DFT results

In2Si2O7 [P2_1/m] (uniaxial strain ∥ [100]: +1.5%) was studied in TPSSh, where its calculated minimum direct band gap equals 3.712 eV.

MoCo4Al5 [P4/mmm] (-2% biaxial strain in the (100) plane) was studied in r²SCAN, where its c-axis lattice parameter equals 14.80 Å, its crystallographic density D_x equals 6.584 g/cc, its average nearest-neighbor distance equals 2.452 Å, its minimum first-shell distance around Mo equals 2.733 Å, its first-shell Mo bond distance (max.) equals 2.879 Å and its out-of-plane strain normal to (100) equals 2.183 %.

ZnMgSrF6 [P312] (biaxially strained by -0.5% in the (0001) plane) was studied in PET-MAD-S 1.6+D3(BJ) (machine-learned potential), where its strain energy E_s equals 0.247 meV per atom and its average in-plane stress (σ_xx + σ_yy)/2 (tensile > 0) equals -0.572 GPa.

Within mBEEF, SnMg2K4Si [Amm2] is found to have a formation energy from the elements of -0.09 eV per atom.

CaSiSeO6 [P312] was studied in HSE, where its average electron effective mass equals 0.64 m0.

Ag2Ca3AsP3 [Cm] was studied in PET-OMAD-S (machine-learned potential), where its V/N equals 20.8 A^3/atom.

ReW2SSe5 [Cm] (+3% (001) biaxial strain, out-of-plane dimension fixed) was studied in mBEEF, where its near-Fermi-level density of states (DOS, window half-width ≈ 0.2 eV) equals 0.548 states/eV per atom.

Cu2NaKRb2Sb2 [Pm] was studied in HSE, where its V/N equals 33.2 A^3/atom.

Within GGA-PBEsol, TiHfAsSb [P3m1] (P3m1 configuration, 25% heteroatomic pairs) is found to have a V/N of 20.1 A^3/atom.

Within r²SCAN, AgMg2O6Br [R3] (with the lattice vectors of Mg2AgO6I) (remark: doubtful: the cell's symmetry or starting geometry may have kept it from a lower structure) is found to have a near-Fermi-level density of states (DOS, window half-width ≈ 0.2 eV) of 0.903 states/eV per atom.

Within r²SCAN, Pd6Sc3Lu2Y [Immm] is found to have a near-Fermi-level density of states (DOS, window half-width ≈ 0.4 eV) of 0.599 states/eV per atom.

Within PBEsol+DMFT, FeCo2Pt5 [Amm2] is found to have a largest long-lived d-shell local moment in the paramagnetic state of 2.802 μB and a max. d-shell μ_inst of 2.966 μB.

MgCN2 [R-3m] (uniaxial strain ∥ [0001]: -1%) was studied in HSE, where its average electron effective mass equals 0.87 m0.

Within r²SCAN, Co2PtCu [Pmmm] is found to have a V/N of 12.4 A^3/atom.

Within r2SCAN+rVV10, LuGeNO2 [Imma] is found to have a hole effective mass (harmonic mean over directions) of 0.720 m0.

SrMg2V2O8 [R3m] was studied in r2SCAN-L, where its formation energy from the elements equals -2.64 eV per atom.

Heusler InPd2Mn (+3% (001) biaxial strain, out-of-plane dimension fixed) was studied in HSE, where its calculated energy gap equals 0.00 eV.

Within vdW-DF3-opt2, Nb2CSe2 [P-3m1] is found to have a V/N of 17.2 A^3/atom.

Within rVV10+U, fluorite NpO2 is found to have a calculated energy gap of 2.79 eV. Experimentally, NpO2 (Fm-3m) has an optical gap of 2.85 eV (give or take 0.1, at room temperature, by optical absorption, on an epitaxial film).

L12 Pt3Ti (uniaxial strain ∥ [001]: -0.5%) was studied in rMS-RPBEl (remark: doubtful), where its near-Fermi-level density of states (DOS, window half-width ≈ 0.2 eV) equals 0.359 states/eV per atom.

SbTe [Fm-3m] was studied in SCAN, where its near-Fermi-level density of states (DOS, window half-width ≈ 0.2 eV) equals 0.599 states/eV per atom and its ⟨v_F⟩ equals 14.55 10⁵ m/s.

AgCrHf2 [P4/mmm] was studied in MACE-MPA-0 (machine-learned potential), where its formation energy from the elements equals 0.01 eV per atom.

HRhS2 [Pmn21] (-0.8% biaxial strain in the (010) plane) was studied in HSE06+D3, where its lattice parameter along the a axis equals 3.495 Å, its lattice parameter b equals 7.878 Å, its c-axis lattice parameter equals 4.554 Å, its crystallographic density D_x equals 4.450 g/cc, its average nearest-neighbor distance equals 1.834 Å and its minimum first-shell distance around Rh equals 2.326 Å.

TaLi7O6 [R3] (shear strain of +3% between the [11-20] and [1-100] directions) was studied in LMBJ (remark: doubtful), where its average electron effective mass equals 5.52 m0.